Computed values

Compound; Symmetry; System; experiment; Theory; Remark; Result
monoclinic WPtSe₄; P2/m, #10; -; -; vdW-DF-cx; -; volume 21.6 Å³/atom
monoclinic CrMoSe₆; Pm, #6; at 1.5 GPa; -; rVV10; doubtful; density of states within about 0.2 eV of the Fermi level 0.309 states/eV per atom
InTaPCl; -; 2D form, +1.5% biaxial strain in its plane; -; GGA-PBE; -; calculated band gap 0.00 eV
cubic Co₄VTa; F4̄3m, #216; on the lattice of TaNbCo4; -; GGA-PBEsol; doubtful; largest spin moment on one atom 0.394 μB
RuTiS4; Cmmm; -; -; GGA-PBEsol; -; "lattice constant a 7.835 Å; lattice constant b 7.885 Å; lattice constant c 3.485 Å; density 4.276 g/cm³; mean distance to the nearest neighbour 2.327 Å; shortest distance from Ru to its first shell of neighbours 2.300 Å"
rhombohedral ordered Sc₀.₇₅Ga₀.₂₅N; R3̄m, #166; -; -; SevenNet-0 (machine-learned potential); -; "elastic constant C44 102.0 GPa; Poisson's ratio (Hill average) 0.293; longitudinal speed of sound in a polycrystal 8.395 km/s; transverse speed of sound in a polycrystal 4.540 km/s; elastic Debye temperature 679.1 K"
rhombohedral AuScH₂F₂; R3m, #160; at 1.5 GPa; -; PBE+D3(BJ); -; volume 13.0 Å³/atom
Zn5S4Se; R3m; -2.25% uniaxial strain along [11-20]; -; GGA-PBE; -; "hole mass (harmonic mean over directions) 0.397 m_e; energy relative to the unstrained cell 3.049 meV/atom; uniaxial stress, positive in tension -2.004 GPa"
WMoSe4; P-3m1; -; WMoSe4 (alloy, P63/mmc): smallest direct gap = 1.56 eV (optical absorption at room temperature); DFT-LDA; -; calculated smallest direct gap 1.276 eV
Cd5SSe4; R3m; +1% biaxial strain in the (001) plane; -; GGA-PBEsol; -; "hole mass (harmonic mean over directions) 0.154 m_e; energy relative to the unstrained cell 1.263 meV/atom; mean in-plane stress, positive in tension 0.875 GPa"
trigonal NbMoW₂Se₈; P3m1, #156; at 4 GPa; -; rev-vdW-DF2; -; "lattice constant a 3.294 Å; lattice constant c 24.86 Å; density 8.444 g/cm³; mean distance to the nearest neighbour 2.543 Å"
monoclinic ordered Ta₀.₂₅Nb₀.₇₅N; C2/m, #12; at 2.5 GPa; -; r²SCAN; -; "lattice constant a 10.30 Å; lattice constant b 3.089 Å; lattice constant c 5.461 Å; density 9.992 g/cm³; mean distance to the nearest neighbour 2.148 Å; shortest distance from Nb to its first shell of neighbours 2.194 Å"
rhombohedral magnesium silicon nitride; R3m, #160; -; MgSiN2 (Pna21): density = 3140 kg/m³ (ceramic, 300 K); GGA-PBEsol; -; "density 3.076 g/cm³; mean distance to the nearest neighbour 1.785 Å; lattice constant a 3.075 Å; lattice constant c 15.90 Å; mean distance from the Si site to its first shell of neighbours 1.641 Å"
NaCl-type barium selenide; -; -; band gap = 3.42 eV (NaCl structure, 2 K, indirect, X-Gamma); GW (G0W0 from LDA); -; calculated band gap 3.01 eV
trigonal TiSiC₂; P3m1, #156; on the lattice of HfSiC2; -; GGA-PBE; -; calculated band gap 0.60 eV
cubic Cd₃Mo; Pm3̄m, #221; -; -; GGA-PBE; -; "density of states within about 0.2 eV of the Fermi level 0.525 states/eV per atom; mean Fermi velocity 2.564 10⁵ m/s; shear modulus (Hill average) 46.11 GPa; Young's modulus (Hill average) 120.4 GPa; elastic constant C11 140.5 GPa; elastic constant C12 84.91 GPa"
trigonal ZnCd₅S₅Se; P31m, #157; -; -; PET-OMat-S (machine-learned potential); -; volume 25.7 Å³/atom
AlB5N6; P-6m2; -; -; HSE06@PBE; -; calculated smallest direct gap 5.247 eV
SnPbZrNbO6; P4mm; at 5 GPa; -; GGA-PBEsol; doubtful; density of states within about 0.2 eV of the Fermi level 0.198 states/eV per atom
cubic Zn₃Zr; Pm3̄m, #221; -; -; GGA-PBE; without LO-TO splitting; highest zone-center phonon frequency 203 cm-1
rhombohedral ScSbSe₂Te; R3m, #160; -; -; DFT-LDA; -; calculated band gap 0.47 eV
tetragonal Al₂LuLaO₆; I4̄2m, #121; +2% biaxial strain in the (001) plane; -; GGA-PBE; -; "energy relative to the unstrained cell 7.481 meV/atom; mean in-plane stress, positive in tension 5.399 GPa"
Ga5P2As2Sb; Cm; -1% biaxial strain in the (001) plane; -; GGA-PBEsol; -; "energy relative to the unstrained cell 2.090 meV/atom; mean in-plane stress, positive in tension -1.381 GPa"
orthorhombic ordered Sn₀.₅Si₀.₅O₂; C222₁, #20; -; -; GGA-PBE; -; hole mass (harmonic mean over directions) 4.045 m_e